First-principles data

HSE06 predicts that AgK5O2Po (P4/mmm) has an a of 5.422 Å, a c-axis lattice parameter of 9.455 Å, a ρ of 3.252 g/cm³ and a mean distance to the closest neighbouring atom of 2.589 Å.
r2SCAN gives Ga4N3P (R3m) an a of 3.339 Å, a c-axis lattice parameter of 33.27 Å, a ρ of 5.458 g/cm³ and a mean distance to the closest neighbouring atom of 1.994 Å.
PBEsol gives Ni5PdPt4 (P4/mmm) an a of 2.679 Å, a c-axis lattice parameter of 17.81 Å, a ρ of 15.33 g/cm³ and a mean distance to the closest neighbouring atom of 2.598 Å.
rVV10 predicts that C17H22B10 (P-1) (at 0.5 GPa) (remark: doubtful) has an a of 6.643 Å, a unit cell dimension b of 11.57 Å, a c-axis lattice parameter of 12.42 Å and a (V − V0)/V0 of -3.339 %. In the lab, C17H22B10 (P-1) shows a = 6.971, b = 11.76, c = 12.98 Å (single crystal, 293 K, single-crystal X-ray diffraction, on the paper's own axes).
HSE06 gives Cs3NbO4 (Imm2) (+1.5% biaxial strain in the (001) plane) an a of 6.756 Å, a unit cell dimension b of 9.298 Å, a c-axis lattice parameter of 6.996 Å, a ρ of 4.199 g/cm³, a mean distance to the closest neighbouring atom of 2.210 Å and a shortest Cs–X distance (X in the first shell) of 2.789 Å.
r2SCAN predicts that CoMo3V4 (P4/mmm) has an a of 3.040 Å, a c-axis lattice parameter of 11.97 Å, a ρ of 8.267 g/cm³ and a mean distance to the closest neighbouring atom of 2.609 Å.
PBE predicts that Mn21B6As2 (Fm-3m) has an a of 10.55 Å.
r2SCAN gives Sn2AuNi9 (P4/mmm) an a of 3.686 Å, a c-axis lattice parameter of 11.05 Å, a ρ of 10.65 g/cm³ and a mean distance to the closest neighbouring atom of 2.598 Å.
r2SCAN predicts that MgPb3Sn2S6 (P3m1) (-0.5% biaxial strain in the (0001) plane) has an a of 4.063 Å, a c-axis lattice parameter of 20.39 Å, a ρ of 6.128 g/cm³, a mean distance to the closest neighbouring atom of 2.867 Å, a shortest S–X distance (X in the first shell) of 2.711 Å and a longest S–neighbour distance in the first coordination sphere of 2.989 Å.
r2SCAN gives HfZr3Mo2Si4 (Amm2) an a of 3.783 Å, a unit cell dimension b of 9.481 Å, a c-axis lattice parameter of 9.470 Å, a ρ of 7.396 g/cm³ and a mean distance to the closest neighbouring atom of 2.556 Å.
r2SCAN predicts that Pb3SeTe2 (I4/mmm) (at 3 GPa) has an a of 4.459 Å, a c-axis lattice parameter of 18.86 Å, a ρ of 8.465 g/cm³ and a mean distance to the closest neighbouring atom of 3.090 Å.
r2SCAN gives Sc5Ga3N8 (C222) an a of 6.304 Å, a unit cell dimension b of 8.687 Å, a c-axis lattice parameter of 6.305 Å, a ρ of 5.252 g/cm³ and a mean distance to the closest neighbouring atom of 2.147 Å.